Calculations on NaTlZn2F6 (sodium thallium zinc fluoride) (space group Pmm2) (at 7.5 GPa) with PBEsol yield a volume of 12 Å³/atom.
Calculations on ZnCdTe2 (zinc cadmium telluride) (space group P4/mmm) with PET-OMat-S (machine-learned potential) yield a formation energy of -0.2 eV/atom.
With PBE, we obtain for intermetallic Na6ZnGa2 (space group R-3m) a formation energy of 0.0 eV/atom.
Calculations on Sn2PbSi (space group Pmm2) with PBEsol yield a density of 6.142 g/cm³, a mean distance to the nearest neighbour of 2.699 Å, a lattice constant a of 4.446 Å, a lattice constant b of 4.499 Å, a lattice constant c of 6.388 Å and a mean distance from the Pb site to its 4 nearest neighbours of 2.777 Å.
With PBE, we obtain for delta′-NbN (space group P63/mmc) a volume of 11 Å³/atom. Experiment gives it a volume of 10.55 Å³/atom (diffraction).
With LDA, we obtain for Mo2TeS3 (space group Cm) (+1% uniaxial strain along [001]) a computed band gap of 0.5 eV.
With HSE06, we obtain for orthorhombic germanium monoselenide a computed smallest direct gap of 1.434 eV. Measurements on GeSe (Pnma) find a smallest direct gap of 1.15 eV (single crystal, room-temperature absorption).
Calculations on W3Ru3AlSi2 (space group P-62m) with PW91 yield a computed band gap of 0.0 eV.
Calculations on HfZr3O8 (hafnium zirconium oxide) (space group C222) with PBEsol yield a shear modulus (Hill average) of 39.98 GPa, a Young's modulus (Hill average) of 111.9 GPa, a Poisson's ratio (Hill average) of 0.399, a longitudinal speed of sound in a polycrystal of 6.476 km/s and a transverse speed of sound in a polycrystal of 2.652 km/s.
With mBJ, we obtain for magnesium chromite (MgCr2O4) (space group I4_1/amd) (+1% biaxial strain in the (001) plane) a hole mass (harmonic mean over directions) of 2.496 m_e and a largest spin moment on one atom of 2.739 μB. Measurements on unstrained MgCr2O4 (I41/amd) find an ordered moment of 2.08 μB (for Cr, neutron diffraction).
With PBE, we obtain for Cu2OS (space group P2_1/m) (on the lattice of Fe2OS) a density of states within about 0.4 eV of the Fermi level of 0.538 states/eV per atom.
Calculations on Cd2SSe (space group P-4m2) (+4.5% biaxial strain in the (001) plane) with PET-OMat-S (machine-learned potential) yield a volume of 29 Å³/atom.